[r2SCAN+D3(BJ)-ATM] BrO₆PdRb (P312, No. 149) (remark: without LO-TO splitting): highest optical phonon frequency at Γ = 670 cm-1
[PBEsol] F₂HTl (R3̄m, No. 166), +0.5% [0001] uniaxial strain (remark: without LO-TO splitting): highest optical phonon frequency at Γ = 1446 cm-1
[HSE06] CaIrSn (P4/nmm), at 6 GPa (remark: without LO-TO splitting): highest optical phonon frequency at Γ = 237 cm-1
[PBEsol] 6H-ZnS (P63mc), at 1.5 GPa (remark: without LO-TO splitting): highest optical phonon frequency at Γ = 346 cm-1 [lab value: ZnS (F-43m) at ambient pressure: highest zone-centre phonon = 277.5 cm⁻¹ (16 K, Raman scattering)]
[SevenNet-0 (machine-learned potential)] I₆K₂LiY (Fm3̄m, No. 225) (remark: without LO-TO splitting): highest optical phonon frequency at Γ = 161 cm-1
[PET-OMat-S (machine-learned potential)] InScSe₂ (P6₃/mmc, No. 194), -1% (0001) biaxial strain (remark: without LO-TO splitting): highest optical phonon frequency at Γ = 284 cm-1
[HSE06] ordered Mg₀.₄Cd₀.₆S₀.₆Te₀.₄ (R3m, No. 160), +1.6% [112̄0] uniaxial strain (remark: without LO-TO splitting): highest optical phonon frequency at Γ = 368 cm-1
[r2SCAN] ordered Si₀.₅Sn₀.₅O₂ (Cmmm, No. 65) (remark: without LO-TO splitting): highest optical phonon frequency at Γ = 858 cm-1
[MACE-MPA-0 (machine-learned potential)] AgSe₃SrY (Cmcm, No. 63) (remark: without LO-TO splitting): highest optical phonon frequency at Γ = 186 cm-1
[PBEsol] AgCsF₆Fr₂ (Fm3̄m, No. 225) (remark: without LO-TO splitting): highest optical phonon frequency at Γ = 421 cm-1
[MACE-MPA-0 (machine-learned potential)] CSi₇ (Pm, No. 6), at the lattice parameters of Ge₇C (remark: without LO-TO splitting): highest optical phonon frequency at Γ = 462 cm-1
[HSE06] AlTa₂ (P6̄2m, No. 189) (remark: without LO-TO splitting): highest optical phonon frequency at Γ = 334 cm-1